Simulation summary

formula, space group, system, experiment, method, remark, ω_max(Γ) [cm-1]
GaAlN2, I-42d, -2.25% biaxial strain in the (001) plane, -, PET-OMat-S (machine-learned potential), without LO-TO splitting, 723
ZnHgCd2S4, Pmm2, -, -, PET-OMat-S (machine-learned potential), without LO-TO splitting, 290
RuHfSi, Pnma, -, -, PBEsol, without LO-TO splitting, 410
Al3Rh2Ti, P4/mmm, -0.75% biaxial strain in the (001) plane, -, r2SCAN, without LO-TO splitting, 393
BeAg2PbS4, I-4, -, -, r2SCAN, without LO-TO splitting, 505
MnPtNi4, Cmmm, -1.5% uniaxial strain along [100], -, SevenNet-l3i5 (machine-learned potential), without LO-TO splitting, 245
NbTaRu2N4, P3m1, -, -, SevenNet-l3i5 (machine-learned potential), doubtful: it relaxed to a cell whose proportions differ from the given one's by over 8%; without LO-TO splitting, 698
RhMoV2, Fm-3m, -, -, SG4, without LO-TO splitting, 238
ZrPt3S8, P-3m1, on the lattice of Hf3ZrS8, -, HSE06+D3(BJ), without LO-TO splitting, 345
Sn2CdBeSbAs3, Cm, -2.4% biaxial strain in the (001) plane, -, PBEsol, without LO-TO splitting, 506
KN3, R-3m, -, KN3 (I4/mcm): highest zone-centre phonon 2002 cm⁻¹ (infrared), r2SCAN, without LO-TO splitting, 2226
LiLu2AuO2Te2, P-4m2, -, -, MACE-MPA-0 (machine-learned potential), without LO-TO splitting, 436
CuF3, C2/m, -0.8% biaxial strain in the (001) plane, -, HSE06+D3(BJ), without LO-TO splitting, 533
Zn5CdMgO7, R3m, -, -, HSE06, without LO-TO splitting, 656
NiPtFe4, Cmmm, -, -, PBEsol, without LO-TO splitting, 298
ordered HgS0.75Te0.25, R3m, -, -, PBEsol, without LO-TO splitting, 274